DFT results

r2SCAN meta-GGA predicts that dimagnesium silicate (Mg$_{2}$SiO$_{4}$) (P-3m1) (-0.75% uniaxial strain along [1-100]) has a volume of 10.3 Å^3/atom. Experiment gives unstrained Mg2SiO4 (Pnma) a volume of 10.37 Å³/atom (diffraction).
DFT-LDA predicts that CaZn (Cmcm) has a volume of 24.0 Å^3/atom.
DFT (PBEsol) predicts that Pb2AlNbO6 (Fm-3m) (+1.2% uniaxial strain along [110]) has a volume of 12.0 Å^3/atom.
GFN1-xTB (tight binding) predicts that In$_{3}$AlNP$_{3}$ (P3m1) has a volume of 22.9 Å^3/atom.
BEEF-vdW predicts that Mg$_{3}$Cd$_{2}$ZnSe$_{6}$ (P-4m2) has a volume of 27.7 Å^3/atom.
DFT-LDA gives InGaB$_{2}$N$_{4}$ (P3m1) a volume of 9.2 Å^3/atom.
r2SCAN meta-GGA gives manganese monoboride (MnB) (Cmcm) (+3% biaxial strain in the (001) plane) (remark: doubtful) a volume of 8.8 Å^3/atom. When unstrained MnB (Pnma) is measured, the volume is 8.59 Å³/atom (300 K, diffraction).
DFT-LDA predicts that NbMo (Pm-3m) has a volume of 16.0 Å^3/atom.
rev-vdW-DF2 predicts that Ga$_{2}$SnGeSb$_{2}$Te$_{8}$ (Pm) has a volume of 30.0 Å^3/atom.
mBEEF gives MgBeSi$_{2}$As$_{4}$ (I-4) (-3% biaxial strain in the (001) plane) a volume of 20.3 Å^3/atom.
r2SCAN meta-GGA predicts that MgTi$_{2}$TaO$_{6}$ (R3) (+1.6% biaxial strain in the (0001) plane) has a volume of 10.8 Å^3/atom.
MACE-MPA-0 (machine-learned potential) gives WIrNi$_{4}$ (F-43m) (-1.5% biaxial strain in the (001) plane) a volume of 11.8 Å^3/atom.
DFT (PBEsol) gives MgCd2Zn2O5 (I-4m2) (+1.6% biaxial strain in the (001) plane) a volume of 13.5 Å^3/atom.
PET-OMat-S (machine-learned potential) gives hexagonal tungsten monocarbide a volume of 10.6 Å^3/atom. In experiments on it, the volume is 10.38 Å³/atom (300 K, diffraction).
MACE-MPA-0 (machine-learned potential) predicts that Hf2TaRu (P4/mmm) has a volume of 18.6 Å^3/atom.
DFT (PBEsol) predicts that 3R delafossite YCuO$_{2}$ has a volume of 15.1 Å^3/atom.
WC predicts that NaTi$_{2}$O$_{4}$ (Imm2) has a volume of 12.0 Å^3/atom. As measured, NaTi2O4 (Pnma) has a volume of 10.51 Å³/atom (diffraction).
HISS gives Sr$_{2}$ZrPt$_{3}$Sb$_{4}$ (P-4m2) a volume of 24.0 Å^3/atom.
MACE-MPA-0 (machine-learned potential) predicts that BaAg$_{2}$GeSSe$_{3}$ (Cm) has a volume of 26.6 Å^3/atom.
rev-vdW-DF2 predicts that tantalum(IV) selenide (TaSe$_{2}$) (R-3m) has a volume of 22.2 Å^3/atom. When TaSe2 (P63/mmc) is measured, the volume is 21.58 Å³/atom (diffraction).
DFT (PBEsol) predicts that NbCo$_{6}$Ti$_{5}$ (Cmmm) has a volume of 12.9 Å^3/atom.
DFT (PBEsol) predicts that Cu4Ge2TeSSe4 (#8) (-3% isotropic strain within the (010) plane) has a volume of 20.8 Å^3/atom.
DFT (PBEsol) gives TaPd6Zn (P4/mmm) (at 3 GPa) a volume of 14.4 Å^3/atom.
PET-MAD-S 1.6 (machine-learned potential) gives Cu4Ag2Al9 (C2) a volume of 14.7 Å^3/atom.